{"compound": "hexagonal-diamond Ge", "space_group": "P63/mmc", "method": "GFN1-xTB (tight binding)", "atomic volume [Å³/atom]": 24, "experiment": "Ge (Fd-3m): volume 22.64 Å³/atom (298 K, diffraction)"}
{"compound": "TaW3", "space_group": "Immm", "system": "+1% biaxial strain in the (001) plane", "method": "HSE", "atomic volume [Å³/atom]": 16}
{"compound": "Al3PAsSb", "space_group": "Imm2", "method": "r²SCAN", "hole effective mass mh* harmonically averaged over directions [m0]": 0.271}
{"compound": "Ag2CdGeS2Te2", "space_group": "Fmm2", "method": "PET-MAD-S 1.6 (machine-learned potential)", "formation energy from the elements [eV atom⁻¹]": -0.3}
{"compound": "Lu2GaAl2N5", "space_group": "I-4m2", "method": "GGA-PBEsol", "lowest optical phonon frequency at Γ (imaginary shown as negative) [cm^-1]": 60.31, "relative permittivity εr (electronic contribution, averaged over directions)": 6.151, "n∞ (orientational average)": 2.480, "refractive index difference ne − no": 0.031}
{"compound": "PbZn3Te2Se2", "space_group": "Cmm2", "method": "r²SCAN", "atomic volume [Å³/atom]": 28}
{"compound": "Pd3CoAg2", "space_group": "P4/mmm", "method": "GGA-PBEsol", "net spin moment [μ_B/atom]": 0.4}
{"compound": "TiTe2", "space_group": "P6_3mc", "system": "+4.5% (0001) biaxial strain, out-of-plane dimension fixed", "method": "r2SCAN+D3(BJ)", "average distance from each atom to its closest neighbor [angstrom]": 2.799, "minimum first-shell coordination distance d_min of Te [angstrom]": 2.796, "maximum first-shell bond length around tellurium [angstrom]": 2.804}